K$_{2}$Li$_{2}$HfSe$_{4}$ (C2/m, #12) was studied in PET-OMat-S (machine-learned potential), where its cell volume per atom equals 25 Å^3/atom.

Within GFN1-xTB (tight binding), Ge$_{2}$Sn$_{5}$Si (Cmm2, #35) (+1.5% biaxial strain in the (001) plane) (remark: doubtful: it relaxed to a cell whose proportions differ from the given one's by over 8%) is found to have a cell volume per atom of 31 Å^3/atom.

Within r2SCAN, Ni$_{2}$Co$_{3}$Pd (P-6m2, #187) (-1% biaxial strain in the (11-20) plane) is found to have a cell volume per atom of 11 Å^3/atom.

Within PBEsol, Cs$_{2}$TeCl$_{4}$I$_{2}$ (I4/mmm, #139) (at 4.5 GPa) is found to have a cell volume per atom of 29 Å^3/atom.

In$_{4}$Sn$_{2}$TeS (I-4, #82) was studied in HSE06, where its cell volume per atom equals 34 Å^3/atom.

Cd$_{2}$Hg$_{4}$TeS$_{3}$Se$_{2}$ (P1, #1) was studied in Stillinger-Weber (force field), where its cell volume per atom equals 27 Å^3/atom.

Mg$_{4}$ZnSe$_{5}$ (R3m, #160) was studied in PET-MAD-S 1.6 (machine-learned potential), where its cell volume per atom equals 26 Å^3/atom.

WGe2 (P6222) was studied in HSE06, where its cell volume per atom equals 15 Å^3/atom.

HgZn$_{3}$OTe$_{3}$ (R3m, #160) was studied in r2SCAN+D3(BJ)-ATM, where its cell volume per atom equals 25 Å^3/atom.

Within r2SCAN, CoInSi (P2$_{1}$/m, #11) (+1% biaxial strain in the (010) plane) is found to have a cell volume per atom of 16 Å^3/atom.

Within r2SCAN, Ge$_{2}$BiInTe$_{5}$ (Cm, #8) is found to have a cell volume per atom of 33 Å^3/atom.

MgSc$_{2}$ZrO (P4/mmm, #123) was studied in HSE06, where its cell volume per atom equals 18 Å^3/atom.

Within PBEsol, ScZrCdZn (P4mm, #99) is found to have a cell volume per atom of 19 Å^3/atom.

Within r2SCAN, Mg$_{2}$LaCuP$_{3}$ (P6$_{3}$/mmc, #194) is found to have a cell volume per atom of 22 Å^3/atom.

Mg$_{6}$ZnGa (I4/mmm, #139) was studied in r2SCAN, where its cell volume per atom equals 20 Å^3/atom.

Within r2SCAN, Bi$_{2}$Ti$_{4}$O$_{11}$ (C2/m, #12) (-2% biaxial strain in the (001) plane) is found to have a cell volume per atom of 12 Å^3/atom. In experiments on unstrained Bi2Ti4O11 (C2/m), the volume is 12.24 Å³/atom (diffraction).

monoclinic Ga$_{2}$O$_{3}$ (-1.5% biaxial strain in the (010) plane) was studied in GFN1-xTB (tight binding), where its cell volume per atom equals 11 Å^3/atom. Measurements on unstrained Ga2O3 (C2/m) find a volume of 10.44 Å³/atom (273 K, diffraction).

Within Hartree-Fock, Cd$_{4}$SSe$_{3}$ (Pmn2$_{1}$, #31) is found to have a cell volume per atom of 30 Å^3/atom.

LiHSe (Cc, #9) (+1.6% uniaxial strain along [001]) was studied in r2SCAN, where its cell volume per atom equals 18 Å^3/atom.

CdHg2ZnTe4 (P3m1) was studied in PET-OMat-S+D3(BJ) (machine-learned potential), where its cell volume per atom equals 33 Å^3/atom.

Within r2SCAN, NbAl$_{2}$ (Pmmn, #59) is found to have a cell volume per atom of 17 Å^3/atom.

Nb$_{3}$Mn$_{2}$Pd (P4/mmm, #123) was studied in BLYP, where its cell volume per atom equals 16 Å^3/atom.

CaRhNi (Imma, #74) was studied in MS0, where its cell volume per atom equals 16 Å^3/atom.

CsRb$_{2}$InCl$_{4}$ (P2/m, #10) was studied in r2SCAN, where its cell volume per atom equals 37 Å^3/atom.

Within PBEsol, alpha-SrSiO3 (C2/c) (+1.2% biaxial strain in the (001) plane) is found to have a cell volume per atom of 15 Å^3/atom. In experiments on unstrained SrSiO3 (C2/c), the volume is 14.92 Å³/atom (293 K, diffraction).

BBr$_{3}$ (P6$_{3}$/m, #176) (at 1 GPa) was studied in HSE06+D3, where its cell volume per atom equals 30 Å^3/atom. Experiment gives BBr3 (P63/m) at ambient pressure a volume of 30.65 Å³/atom (diffraction).

Within PBEsol, Sc2NbVO7 (Cm) is found to have a cell volume per atom of 13 Å^3/atom.

double perovskite K$_{2}$LiAlH$_{6}$ (at 3 GPa) was studied in PBEsol, where its cell volume per atom equals 11 Å^3/atom.

Within PBEsol+SOC, B19 MoRh (Pmma) is found to have a cell volume per atom of 14 Å^3/atom.

Within PET-MAD-S 1.6 (machine-learned potential), SbAlPAs (P-4m2) is found to have a cell volume per atom of 26 Å^3/atom.

Within r2SCAN+SOC, Ga$_{5}$N$_{2}$As$_{3}$ (R3m, #160) (at 3 GPa) is found to have a cell volume per atom of 17 Å^3/atom.

Within PET-MAD-S 1.6 (machine-learned potential), In$_{4}$NAs$_{3}$ (Amm2, #38) is found to have a cell volume per atom of 25 Å^3/atom.